{"compound": "wurtzite MgTe", "method": "PBE+D3(BJ)+SOC", "calculated band gap [eV]": 2.40, "lab value": "band gap 3.49 eV (β, wurtzite, direct)"}
{"compound": "rhombohedral PbSi4C2Ge3", "space_group": "R3m, No. 160", "method": "vdW-DF", "density of states within about 0.2 eV of the Fermi level [states/eV per atom]": 0.226}
{"compound": "cubic Pd2Si", "space_group": "Fm-3m, No. 225", "method": "PBE", "remark": "without LO-TO splitting", "highest zone-center phonon [cm⁻¹]": 306}
{"compound": "monoclinic Ti2ZrN3", "space_group": "C2/c, No. 15", "method": "LDA", "formation energy [eV per atom]": -2.21}
{"compound": "tetragonal TlCr2", "space_group": "I4/mmm, No. 139", "system": "-3% biaxial strain in the (001) plane", "method": "r2SCAN", "density of states within about 0.2 eV of the Fermi level [states/eV per atom]": 0.766, "mean Fermi velocity [10⁵ m/s]": 3.525, "energy relative to the unstrained cell [meV/atom]": 15.53, "mean in-plane stress, positive in tension [GPa]": -5.255}
{"compound": "trigonal VZrBa2S6", "space_group": "P-3m1, No. 164", "system": "-0.75% biaxial strain in the (11-20) plane", "method": "PBE", "volume [Å³ per atom]": 23.9}
{"compound": "tetragonal BiCr2Ba5O10", "space_group": "I4/mmm, No. 139", "method": "PBE+U", "largest spin moment on one atom [μB]": 2.610}
{"compound": "Zn2SSe", "space_group": "R3m", "system": "+0.75% uniaxial strain along [1-100]", "method": "PET-OMAD-S+D3(BJ) (machine-learned potential)", "volume [Å³ per atom]": 20.2}
{"compound": "sphalerite-type CdTe", "system": "+3.6% uniaxial strain along [001]", "method": "PBE+D3(BJ)", "calculated smallest direct gap [eV]": 0.691, "lab value": "unstrained CdTe (F-43m): band gap 1.4 eV (298 K, direct)"}
{"compound": "trigonal Zn2CaSb2", "space_group": "P-3m1, No. 164", "system": "+3% biaxial strain in the (0001) plane, other dimensions held", "method": "LDA", "density of states within about 0.2 eV of the Fermi level [states/eV per atom]": 0.078, "energy relative to the unstrained cell [meV/atom]": 17.14, "mean in-plane stress, positive in tension [GPa]": 3.699}
{"compound": "fluorite-type PtAl2", "space_group": "Fm-3m", "method": "WC", "density of states within about 0.2 eV of the Fermi level [states/eV per atom]": 0.393, "mean Fermi velocity [10⁵ m/s]": 9.977}
{"compound": "ZrOs2", "space_group": "P63/mmc", "system": "-2.4% biaxial strain in the (0001) plane", "method": "r2SCAN", "lattice constant a [Å]": 5.075, "lattice constant c [Å]": 8.791, "density [g/cm³]": 15.98, "mean distance to the nearest neighbour [Å]": 2.675, "shortest distance from Zr to its first shell of neighbours [Å]": 2.993, "longest distance from Zr to its first shell of neighbours [Å]": 3.175, "lab value": "unstrained ZrOs2 (MgZn2 type (C14), P63/mmc): a = 5.189, c = 8.526 Å"}
{"compound": "t-HfO2", "method": "PBEsol", "remark": "doubtful", "volume [Å³ per atom]": 10.9, "lab value": "HfO2 (P21/c): volume 11.53 Å³/atom (diffraction)"}
{"compound": "SnS2", "system": "2D form, +4% biaxial strain in its plane", "method": "HSEsol", "electron affinity [eV]": 5.21}
{"compound": "tetragonal TiNbCSi", "space_group": "P4/mmm, No. 123", "system": "at 3 GPa", "method": "PBE", "density of states within about 0.2 eV of the Fermi level [states/eV per atom]": 0.441, "mean Fermi velocity [10⁵ m/s]": 4.884}
{"compound": "Al4SnO8", "space_group": "C2/m", "method": "SevenNet-0 (machine-learned potential)", "shear modulus (Hill average) [GPa]": 76.61, "Young's modulus (Hill average) [GPa]": 196.8, "Poisson's ratio (Hill average)": 0.284, "longitudinal speed of sound in a polycrystal [km/s]": 7.814, "transverse speed of sound in a polycrystal [km/s]": 4.290, "elastic Debye temperature [K]": 642.5}
{"compound": "monoclinic SnHfS4", "space_group": "C2/m, No. 12", "method": "LDA", "density of states within about 0.2 eV of the Fermi level [states/eV per atom]": 0.118}
{"compound": "zinc blende AlP", "method": "GLLB-SC", "electron effective mass [electron masses]": 0.34}
{"compound": "InScZnO4", "space_group": "R3m", "method": "LDA", "electron effective mass [electron masses]": 0.26}
{"compound": "tetragonal Cd2Zr", "space_group": "I4/mmm, No. 139", "system": "+3% biaxial strain in the (001) plane, other dimensions held", "method": "PET-OMAD-S (machine-learned potential)", "energy relative to the unstrained cell [meV/atom]": 19.07, "mean in-plane stress, positive in tension [GPa]": 4.607}
{"compound": "rock salt PbSe", "space_group": "Fm-3m, No. 225", "method": "LDA", "shear modulus (Hill average) [GPa]": 34.89, "Young's modulus (Hill average) [GPa]": 87.48, "elastic constant C11 [GPa]": 154.4, "elastic constant C12 [GPa]": 11.55, "elastic constant C44 [GPa]": 20.64, "Poisson's ratio (Hill average)": 0.254, "lab value": "shear modulus 25.4 GPa, Young's modulus 65.2 GPa (300 K, from measured sound speeds, ultrasonic pulse-echo), C11 123.7 GPa (300 K), C12 19.3 GPa (rock salt, 298 K), C44 15.91 GPa (298 K), Poisson's ratio 0.291 (isotropic average of measured elastic constants)"}
{"compound": "monoclinic ZnMgO2", "space_group": "Cm, No. 8", "system": "+2% biaxial strain in the (010) plane", "method": "LDA", "hole mass (harmonic mean over directions) [m_e]": 0.846, "energy relative to the unstrained cell [meV/atom]": 5.568, "mean in-plane stress, positive in tension [GPa]": 3.901}
{"compound": "cubic PbBrI", "space_group": "F-43m, No. 216", "system": "at 4 GPa", "method": "PBEsol+SOC", "calculated smallest direct gap [eV]": 2.305}
{"compound": "hexagonal WZrGe2", "space_group": "P-6m2, No. 187", "method": "PET-OMat-S (machine-learned potential)", "remark": "without LO-TO splitting", "highest zone-center phonon [cm⁻¹]": 257}
{"compound": "MnP-type NiSi", "space_group": "Pnma", "system": "-1% biaxial strain in the (001) plane", "method": "PBEsol", "density of states within about 0.2 eV of the Fermi level [states/eV per atom]": 0.251, "energy relative to the unstrained cell [meV/atom]": 2.621, "mean in-plane stress, positive in tension [GPa]": -3.490}
{"compound": "rhombohedral B6N5P", "space_group": "R32, No. 155", "method": "rVV10", "lowest optical phonon at the zone centre (negative if imaginary) [cm⁻¹]": -221.7}
{"compound": "tetragonal GeSi4C5", "space_group": "I-4, No. 82", "system": "-2% uniaxial strain along [110]", "method": "PBEsol", "volume [Å³ per atom]": 10.6}
{"compound": "δ2-MoN", "system": "+1.5% biaxial strain in the (0001) plane", "method": "r2SCAN", "density of states within about 0.2 eV of the Fermi level [states/eV per atom]": 0.465, "mean Fermi velocity [10⁵ m/s]": 7.019, "energy relative to the unstrained cell [meV/atom]": 9.146, "mean in-plane stress, positive in tension [GPa]": 9.515}
{"compound": "BaCO3", "space_group": "Pnma", "method": "PBEsol", "calculated smallest direct gap [eV]": 4.278}
{"compound": "rhombohedral SnPb6S7", "space_group": "R-3, No. 148", "system": "-3% uniaxial strain along [11-20]", "method": "PBEsol", "energy relative to the unstrained cell [meV/atom]": 3.601, "uniaxial stress, positive in tension [GPa]": -1.645}
{"compound": "rhombohedral Sb", "method": "HSE06", "calculated band gap [eV]": 0.00, "lab value": "Sb (amorphous): band gap 0.1 eV"}
{"compound": "Al2AsPO8", "space_group": "I-4", "method": "PET-MAD-S 1.6 (machine-learned potential)", "volume [Å³ per atom]": 15.9}